First-principles data

In the lab, BeO (P63mc) shows an electronic permittivity of 2.95 (wurtzite). Calculations on wurtzite beryllium oxide (#186) with DFT (PBEsol) yield a one-third of the trace of the high-frequency dielectric tensor of 3.122.
When Al0.5Ga0.5N (alloy, P63mc) is measured, the electronic permittivity is 4.4 (film, in the basal plane, infrared ellipsometry). Calculations on ordered Al₀.₅Ga₀.₅N (#156) with DFT (PBEsol) yield a one-third of the trace of the high-frequency dielectric tensor of 5.235, a long-wavelength index of refraction (isotropic average) of 2.288 and a signed birefringence (nε − nω) of 0.037.
With DFT (r2SCAN), we obtain for PbSi₅N₈ (#166) (+4.5% biaxial strain in (0001), no Poisson relaxation) (remark: doubtful) a one-third of the trace of the high-frequency dielectric tensor of 6.226.
With DFT (PBE), we obtain for TiGeO₄ (#65) (+1.6% biaxial strain in (001), no Poisson relaxation) (remark: doubtful) a one-third of the trace of the high-frequency dielectric tensor of 6.103 and a long-wavelength index of refraction (isotropic average) of 2.470.
With DFT (PBEsol), we obtain for rock-salt beryllium sulfide a one-third of the trace of the high-frequency dielectric tensor of 9.205, a long-wavelength index of refraction (isotropic average) of 3.034 and a signed birefringence (nε − nω) of 0.000.
Calculations on ScIn3N4 (P-43m) with PBE+D2 (remark: doubtful) yield a one-third of the trace of the high-frequency dielectric tensor of 7.273 and a long-wavelength index of refraction (isotropic average) of 2.697.
As measured, LuF3 (Pnma) at ambient pressure has an electronic permittivity of 2.453 (along c, 295 K, polarized infrared reflectance) and a refractive index of 1.525 (at 589 nm, only one index listed). Calculations on LuF3 (P-3m1) (at 4 GPa) with PBE+D3 yield a one-third of the trace of the high-frequency dielectric tensor of 2.397, a long-wavelength index of refraction (isotropic average) of 1.548 and a signed birefringence (nε − nω) of 0.003.
When SrSe (Fm-3m) is measured, the electronic permittivity is 4.9 (rock-salt) and the refractive index is 2.22 (at 589 nm). Calculations on rock-salt SrSe (Fm-3m) with DFT (PBE) yield a one-third of the trace of the high-frequency dielectric tensor of 5.185, a long-wavelength index of refraction (isotropic average) of 2.277 and a signed birefringence (nε − nω) of 0.000.
With DFT (PBEsol), we obtain for CdZnSSe (Pmm2) (at 0.5 GPa) (remark: doubtful) a one-third of the trace of the high-frequency dielectric tensor of 7.060 and a long-wavelength index of refraction (isotropic average) of 2.657.
Experiment gives unstrained AlP (F-43m) an electronic permittivity of 7.54. Experiment gives unstrained AlP (zincblende, F-43m) a refractive index of 3 (at 500 nm). With DFT (PBE), we obtain for B3 aluminum phosphide ([110] axis strained uniaxially by +1.6%) a one-third of the trace of the high-frequency dielectric tensor of 8.100 and a long-wavelength index of refraction (isotropic average) of 2.846.
With DFT (PBE), we obtain for ordered Sn₀.₅Si₀.₅O₂ (#65) a one-third of the trace of the high-frequency dielectric tensor of 4.040.
With DFT (PBE), we obtain for Al₄AsPSb₂ (#6) (external pressure of 3 GPa) (remark: doubtful) a one-third of the trace of the high-frequency dielectric tensor of 10.51 and a long-wavelength index of refraction (isotropic average) of 3.242.
Calculations on vacancy-ordered double perovskite Cs2TeCl6 (Fm-3m) (at 1 GPa) with DFT (LDA) yield a one-third of the trace of the high-frequency dielectric tensor of 3.716.
Experimentally, SnO2 (P42/mnm) has an electronic permittivity of 3.92 (rutile, low temperature) and a refractive index of 1.997 (tetragonal, 293 K). Calculations on tetragonal rutile tin dioxide with DFT (PBEsol) (remark: doubtful) yield a one-third of the trace of the high-frequency dielectric tensor of 4.655 and a long-wavelength index of refraction (isotropic average) of 2.158.
When CdTe (F-43m) is measured, the refractive index is 2.6 (at 10000 nm). When CdTe (zincblende, F-43m) is measured, the electronic permittivity is 7.25. Calculations on wurtzite cadmium telluride with DFT (PBEsol) (remark: doubtful) yield a one-third of the trace of the high-frequency dielectric tensor of 9.022 and a long-wavelength index of refraction (isotropic average) of 3.004.
Calculations on MgNa₄Te₂Cl₂ (#139) ([110] axis strained uniaxially by -2.25%) with DFT (PBE) (remark: doubtful) yield a one-third of the trace of the high-frequency dielectric tensor of 4.585.